First-principles data

Crystal & Symmetry & System & experiment & Theory & Remark & Result \\
\hline
orthorhombic In8N7As & Fmm2 & - & - & HSE06 & - & calculated E_gap 0.00 eV \\
ThPd2Si2 & I4/mmm & +1.6% biaxial strain in the (001) plane & - & r2SCAN & without LO-TO splitting & maximum zone-center phonon frequency (no LO-TO splitting) 410 1/cm \\
monoclinic RuRhCo2 & C2/m & (100) biaxial strain, ε = +1% & - & PBE & - & first-shell Rh bond distance (max.) 2.657 Å; ε⊥ (normal to the (100) plane) -0.476 % \\
tetragonal CaF2 & P42/mnm & - & CaF2 (fluorite, Fm-3m): smallest direct gap = 11.7 eV (single crystal, Γ15-Γ1 interband transition, above exciton peak, reflection spectra) & GW (G0W0 from PBE) & - & calculated smallest valence-to-conduction band gap at the same k-point 10.27 eV \\
orthorhombic Pb3ZrTi2O9 & Cmm2 & - & - & PBE & - & cell parameter a 5.568 Å; cell length b 16.71 Å; cell parameter along the c axis 4.615 Å; density ρ 7.369 g/cm^3; mean nearest-neighbour (NN) spacing 2.017 Å; smallest first-neighbour distance of lead 2.486 Å \\
2H-SnS2 & - & [1-100] axis strained uniaxially by -1% & unstrained SnS2 (2H polytype, hexagonal layered, P-3m1): band gap = 2.25 eV (single crystal, 300 K, FTIR optical absorption) & GW (G0W0 from PBE) & - & calculated E_gap 2.04 eV \\
monoclinic HfZrTi2O8 & Pm & +2% uniaxial deformation along [001], cell otherwise fixed & - & RPBE & - & calculated E_gap 3.33 eV \\
α-Zr & P63/mmc & - & - & r2SCAN & - & density of states within about 0.2 eV of the Fermi energy 0.837 states/eV per atom \\
monoclinic Ge2HfN4 & Cc & - & - & PBEsol & - & volume 11.7 Å3/atom \\
2H-WSe2 & - & - & a = 3.28 Å, density = 9.32 g/cm³ & rev-vdW-DF2 & - & cell parameter a 3.302 Å; cell parameter along the c axis 13.10 Å; density ρ 9.177 g/cm^3; mean nearest-neighbour (NN) spacing 2.546 Å \\
trigonal Cd5HgS5Se & P31m & - & - & PBEsol & - & c33 92.99 GPa; c44 14.27 GPa; Hill-averaged Poisson ratio 0.372; longitudinal wave velocity of the polycrystalline aggregate 3.861 km/s; transverse elastic wave velocity in the polycrystal 1.745 km/s; θD from elastic constants 199.4 K \\
Pb2ZrTiO6 & Pmm2 & +0.5% biaxial strain in the (001) plane & - & PBEsol & - & volume 13.6 Å3/atom \\
monoclinic AuGaO3 & C2/c & - & - & HSE06@PBE & - & calculated E_gap 2.78 eV \\
tetragonal TaNbCo6 & P4/mmm & (100) biaxial strain, ε = +2.4% & - & PBE & - & density of states within about 0.2 eV of the Fermi energy 1.124 states/eV per atom; total energy per atom referenced to zero strain 15.08 meV/atom; direction-averaged in-plane stress σip (positive for tension) 8.064 GPa \\
hexagonal FeTaP2I2 & P-6m2 & (0001) biaxial strain, ε = +1.6% & - & vdW-DF-cx & - & density of states within about 0.2 eV of the Fermi energy 0.675 states/eV per atom; spin polarization around the Fermi energy -38.36 %; largest local spin magnetic moment μ_spin 1.403 μ_B \\
tetragonal LiLa3In4 & I4mm & - & - & PBE & - & ΔHf -0.44 eV/atom \\
MgZnO2 & P3m1 & -0.5% uniaxial strain along [1-100] & MgZnO2 (alloy, P63mc): band gap = 4.5 eV (film) & HSE06@PBE & - & calculated smallest valence-to-conduction band gap at the same k-point 3.458 eV \\
Nb2Se5 & I4/mmm & at 3 GPa & - & RPBE & - & density of states within about 0.2 eV of the Fermi energy 0.505 states/eV per atom \\
trigonal TaNbMoP3 & P3m1 & - & - & PBEsol & - & volume 15.0 Å3/atom \\
cubic BaCdFeH6 & F-43m & in the BaSrFeH6 lattice & - & HSE06 & - & calculated smallest valence-to-conduction band gap at the same k-point 2.559 eV \\
CSi2 & P-3m1 & - & - & PBEsol & - & volume 12.7 Å3/atom \\
rock salt KH & - & - & volume = 23.15 Å³/atom (diffraction) & PBE & - & volume 23.1 Å3/atom \\
rhombohedral LiFe2CuO6 & R32 & - & - & AM05 & not the ground state; doubtful & density of states within about 0.2 eV of the Fermi energy 0.565 states/eV per atom; spin polarization around the Fermi energy -2.98 % \\
Cd2Zn3O5 & R3m & - & - & r2SCAN & doubtful: it includes the strain energy of another functional's geometry & ΔHf -1.40 eV/atom \\
Li2MgPb & Fm-3m & - & volume = 19.49 Å³/atom (diffraction) & PBE & - & volume 19.9 Å3/atom \\
orthorhombic FePtPdNi & Pmmm & - & - & PET-OMat-S (machine-learned potential) & - & arithmetic mean of the Voigt and Reuss shear moduli 84.28 GPa; polycrystalline Young's modulus (Hill) 210.8 GPa \\
monoclinic FePdB & Cm & in the FeNiB lattice & - & PBE & - & density of states within about 0.4 eV of the Fermi energy 0.680 states/eV per atom; spin polarization around the Fermi energy -29.72 %; largest local spin magnetic moment μ_spin 1.893 μ_B \\
orthorhombic PbSi5Ge6 & Pmm2 & - & - & PBEsol & - & density ρ 4.801 g/cm^3; mean nearest-neighbour (NN) spacing 2.418 Å; cell parameter a 3.984 Å; cell length b 12.02 Å; cell parameter along the c axis 5.661 Å; average Pb-site bond length (4 nearest neighbors) 2.655 Å \\
rhombohedral Zr4CN3 & R-3m & (0001) biaxial strain, ε = +2.4% & - & r2SCAN & - & density of states within about 0.2 eV of the Fermi energy 0.299 states/eV per atom \\
monoclinic Sn3CGe2 & Cm & - & - & SCAN & doubtful: it includes the strain energy of another functional's geometry & ΔHf 0.49 eV/atom \\
MnSe2 & Pa-3 & spins alternating (001) planes & MnSe2 (P-3m1): saturation moment per atom = 1.3 μB (monolayer, film, approximate, MBE-grown on GaSe-seeded GaAs) & PBE & - & net magnetization 0.00 Bohr magnetons per atom \\
monoclinic TaNbO5 & Cm & (001) biaxial strain, ε = -0.75% & - & GLLB-SC & - & electron band mass 1.00 mₑ \\